DFT results

Task: estimate the PET-OMAD-S (machine-learned potential) result for ordered CaS0.2Se0.8 (space group Immm).
Answer: bulk modulus B_0 51 GPa

Task: estimate the rigid-ion Morse (force field) result for GdScO3 (space group Pnma) (-3% uniaxial strain along [001], other dimensions held) (remark: without LO-TO splitting).
Answer: highest-frequency Γ mode without LO–TO splitting 768 cm⁻¹
In the lab, unstrained GdScO3 (Pnma) shows a highest zone-centre phonon of 669 cm⁻¹ (single crystal, polarized Raman scattering at room temperature).

Task: estimate the HSE12+SOC result for eta-AuSn4 (space group Ccce) (+0.8% uniaxial strain along [001]).
Answer: D(E) averaged from about 0.2 eV below to about 0.2 eV above E_F 0.369 states/eV per atom, E_strained − E_unstrained 0.353 meV atom⁻¹ and uniaxial stress (tension positive) 0.616 GPa

Task: estimate the LAK result for KSrPdAg (space group Amm2) (remark: doubtful: it includes the strain energy of another functional's geometry).
Answer: formation energy -0.2 eV atom⁻¹

Q: What does r2SCAN+D3(BJ)-ATM give for Ba2SrCl6 (space group P-62m) (+1.5% shear strain between [1-100] and [0001]) (remark: without LO-TO splitting)?
A: The highest-frequency Γ mode without LO–TO splitting is 233 cm⁻¹.

Q: What does r2SCAN meta-GGA give for SnCd5S2Te4 (space group Cm) (on the lattice of SnGe5S2Te4)?
A: The average nearest-neighbor distance ⟨d_NN⟩ is 2.784 angstrom and the mean distance d_avg of the 6 nearest atoms from the Cd site is 3.009 angstrom.

Task: estimate the LDA (VWN) result for Y2HfN3 (space group P-3m1).
Answer: D(E) averaged from about 0.2 eV below to about 0.2 eV above E_F 0.188 states/eV per atom

Q: What does MS-B86bl give for ordered AlAs0.75Sb0.25 (space group P-4m2)?
A: The computed direct band gap is 1.315 eV.

Q: What does r2SCAN+D3(BJ)-ATM give for Ba3Br5Cl (space group Amm2)?
A: The electron band mass is 0.58 m_e.

Q: What does DFT (PBEsol) give for BeHg2ZnTe4 (space group Pmm2)?
A: The bulk modulus B_0 is 48 GPa.

Q: What does r2SCAN meta-GGA give for BaCu4As2 (space group Cmmm) (at 20 GPa)?
A: The wavenumber of the lowest-lying optical phonon at the Brillouin zone centre (negative if imaginary) is 53.79 cm⁻¹.

Task: estimate the PET-OMat-S (machine-learned potential) result for Ti3GaB (space group Pm-3m).
Answer: bulk modulus B_0 128 GPa

Q: What does HSE06 hybrid DFT give for lead antimonate (Pb2Sb2O7) (space group Imma) (remark: without LO-TO splitting)?
A: The highest-frequency Γ mode without LO–TO splitting is 777 cm⁻¹.

Q: What does DFT (PBEsol) give for Ta3Ru (space group P4/mmm)?
A: The atomic volume is 17 Å³/atom.

Q: What does DFT (PBEsol) give for InGaN2 (space group R3m) (-1% biaxial strain in the (0001) plane)?
A: The computed E_gap is 0.2 eV.
In the lab, In0.5Ga0.5N (alloy, wurtzite, P63mc) shows a band gap of 1.75 eV (film, 295 K, optical absorption).

Q: What does r2SCAN meta-GGA give for YbPdAg4 (space group F-43m)?
A: The formation energy is -0.2 eV atom⁻¹.